vdW-DF2 gives Ga$_{3}$In$_{2}$Bi$_{5}$ [I$\bar{4}$m2, #119] a mean density of states in a window of roughly ±0.2 eV centred on E$_{F}$ of 0.243 states/eV per atom.
MACE-MPA-0 (machine-learned potential) predicts that ScTiCo$_{4}$Al$_{2}$ [P4/mmm, #123] has a volume of 12.8 Å3/atom.
DFT (LDA) gives RbScTe2 [R-3m] (+1% uniaxial strain along [1-100], other dimensions held) a calculated bandgap of 0.59 eV.
PET-MAD-S 1.6+D3(BJ) (machine-learned potential) gives 3R-MoSe$_{2}$ (remark: without LO-TO splitting) a highest-frequency Γ mode without LO–TO splitting of 355 cm^-1. Measurements on MoSe2 (bilayer, P63/mmc) find a highest zone-centre phonon of 354 cm⁻¹ (few layers, 2 layers, 4 K, near-resonant Raman).
DFT (PBEsol) predicts that Mg$_{2}$Zn$_{4}$Se$_{3}$Te$_{3}$ [P3m1, #156] has a lowest zone-centre optic mode frequency (negative when imaginary) of 21.50 cm^-1.
DFT (r2SCAN) gives LiCd$_{2}$AlSe$_{4}$ [I$\bar{4}$2m, #121] (remark: without LO-TO splitting) a highest-frequency Γ mode without LO–TO splitting of 354 cm^-1.
DFT (PBEsol) predicts that Sn$_{3}$N$_{4}$ [Pnma, #62] has an electron effective mass m* of 0.10 mₑ.
SG4 predicts that GaAl$_{4}$N$_{2}$P$_{3}$ [I$\bar{4}$m2, #119] (+1.6% biaxial strain parallel to (001)) (remark: without LO-TO splitting) has a highest-frequency Γ mode without LO–TO splitting of 557 cm^-1.
HISS+SOC predicts that MgP$_{2}$ [Pna2$_{1}$, #33] has a calculated minimum vertical band gap of 2.609 eV.
r2SCAN+rVV10 predicts that tetragonal TiIr has a formation enthalpy of -0.93 eV per atom.
DFT (PBEsol) gives C49 HfSi$_{2}$ (+0.5% biaxial strain parallel to (010)) a mean density of states in a window of roughly ±0.2 eV centred on E$_{F}$ of 0.236 states/eV per atom, a strain energy per atom of 0.765 meV atom⁻¹ and an average in-plane stress (tensile positive) of 1.521 GPa.
DFT (PBEsol) predicts that Sn$_{5}$S$_{2}$Te$_{3}$ [Cm, #8] (-1% biaxial strain parallel to (001)) has a cell length a of 7.375 Å, a b-axis lattice constant of 4.258 Å, a c of 17.74 Å, a D$_{calc}$ of 6.264 g/cm3, a nearest-neighbor distance averaged over all atoms of 2.973 Å and a minimum distance from S to its nearest neighbors of 2.880 Å.
rVV10 predicts that Bi$_{3}$SbS$_{3}$Te$_{3}$ [Pm, #6] (under uniaxial strain of -1.6% in the [010] direction) has a volume of 30.8 Å3/atom.
DFT (PBEsol) gives Fr$_{2}$TlInI$_{6}$ [Fm$\bar{3}$m, #225] a volume of 46.0 Å3/atom.
r2SCANh gives PbCd$_{3}$S$_{4}$ [Cm, #8] a calculated minimum vertical band gap of 2.866 eV.
hybrid DFT (HSE06) predicts that YAl [Cmcm, #63] (remark: doubtful: it relaxed to a cell whose proportions differ from the given one's by over 8%) has a mean density of states in a window of roughly ±0.2 eV centred on E$_{F}$ of 0.798 states/eV per atom and a mean Fermi speed of 3.680 10⁵ m/s.
PBEsol+D3(BJ) predicts that CsMg$_{4}$Bi$_{3}$ [P4/mmm, #123] has an elastic-constant Debye temperature T$_{D}$ of 184.0 K.
DFT (PBEsol) gives ScV2B6 [P6/mmm] a formation enthalpy of -0.84 eV per atom.
SOGGA gives infinite-layer CaCuO$_{2}$ a volume of 11.5 Å3/atom.
hybrid DFT (HSE06) gives Cd4HgSeTe4 [I-4m2] a calculated minimum vertical band gap of 1.028 eV.
r2SCAN+D3(BJ) predicts that Cu$_{8}$Ge [I4/mmm, #139] has a formation enthalpy of 0.00 eV per atom.
HLE17 gives Pb$_{3}$ZnSTe$_{3}$ [R3m, #160] an electron effective mass m* of 0.20 mₑ.
DFT (PBEsol) predicts that Mg$_{2}$CdZnO$_{4}$ [R$\bar{3}$m, #166] (remark: doubtful) has a harmonic average of the effective mass of holes over crystal directions of 1.073 mₑ.
r2SCAN50 predicts that Mg$_{5}$SeTe$_{4}$ [I$\bar{4}$m2, #119] has a calculated bandgap of 5.36 eV.
PET-OMAD-S (machine-learned potential) gives Zr$_{2}$MoCu [Fm$\bar{3}$m, #225] a G$_{VRH}$ of 49.29 GPa, a Young's modulus (Voigt–Reuss–Hill average) of 132.5 GPa, an elastic constant C$_{11}$ of 189.9 GPa, an elastic constant C$_{12}$ of 117.1 GPa, an elastic constant C$_{44}$ of 60.39 GPa and a VRH Poisson's ratio of 0.344.
DFT (PBEsol) gives LaPdZnGe$_{2}$ [I$\bar{4}$m2, #119] a mean density of states in a window of roughly ±0.2 eV centred on E$_{F}$ of 0.249 states/eV per atom.
hybrid DFT (HSE06) predicts that KGeSb [P6$_{3}$mc, #186] has a formation enthalpy of -0.29 eV per atom.
DFT (PBEsol) predicts that Ca$_{2}$In$_{4}$S$_{7}$O [R3m, #160] (remark: doubtful) has an average high-frequency dielectric constant of 6.136 and a polarization-averaged long-wavelength refractive index of 2.477.
hybrid DFT (HSE06) gives BaPdAgIn [R3m] a formation enthalpy of -0.55 eV per atom.
OFR2 predicts that AuSb [P6$_{3}$/mmc, #194] has a volume of 23.2 Å3/atom.
DFT (PBEsol) gives LuCo$_{2}$Ge$_{2}$ [I4/mmm, #139] (under uniaxial strain of -1.5% in the [001] direction) a mean density of states in a window of roughly ±0.2 eV centred on E$_{F}$ of 0.654 states/eV per atom, a strain energy per atom of 1.833 meV atom⁻¹ and a uniaxial tensile stress (negative in compression) of -2.316 GPa.
hybrid DFT (HSE06) predicts that Sr$_{2}$WO$_{5}$ [C2/c, #15] (-2.4% biaxial strain parallel to (001)) has a highest Γ-point phonon frequency of the simulation cell of 896.3 cm^-1, a strain energy per atom of 8.330 meV atom⁻¹ and an average in-plane stress (tensile positive) of -4.091 GPa.